First-principles data

formula; symmetry; case; method; result; experiment
3C-Ag; -; -; rev-vdW-DF2; average Fermi velocity 14.33 10⁵ m/s; -
TiVCN(110); P4/mmm, #123; slab thickness = 6.2 Å; GGA-PBEsol; workfunction 3.60 eV; -
HfTi2N3(001); Immm, #71; slab thickness = 18.3 Å; GGA-PBE; workfunction 3.22 eV; -
Ga2AsSb; -; film, in (11-20) orientation,, ~8 Å thick ({110} of the parent cubic lattice); DFT-LDA; valence band maximum below the vacuum level 4.94 eV; -
CoCu(11-20); P-6m2, #187; slab thickness = 7.5 Å; GGA-PBEsol; workfunction 3.95 eV; -
YScN2; -; film, in (110) orientation,, ~10 Å thick ({100} of the parent cubic lattice); HSE; electron affinity 2.57 eV; -
MgSnGe4O6; Pmm2, #25; -; r²SCAN+rVV10; CBM effective mass 0.42 m₀; -
Ba2SrTi3O9; P4mm, #99; -; DFT-LDA; "calculated max. energy gap near E_F 1.786 eV; calculated E_gap (HOMO-LUMO) 1.786 eV"; -
CdI2; R-3m; -; PBE+D3; calculated band gap 2.25 eV; CdI2 (P63mc): band gap = 3.47 eV (an indirect gap, at an unstated temperature, from the absorption edge)
Y3Al2; P42/mnm; (100) surface, 4.1 Å film; GGA-PBE; workfunction 3.19 eV; -
MoW5(010); Cmmm, #65; slab thickness = 6.7 Å; DFT-LDA; workfunction 4.83 eV; -
SiGe; Cm; B substituting for Si (site 3 of 5), 1 in 15; GGA-PBE; "lattice parameter along the a axis 13.05 Å; b-axis length 3.909 Å; c 9.610 Å; average of the 4 shortest interatomic distances from the doping site 2.102 Å; relative variation of the volume per atom -3.120 %"; -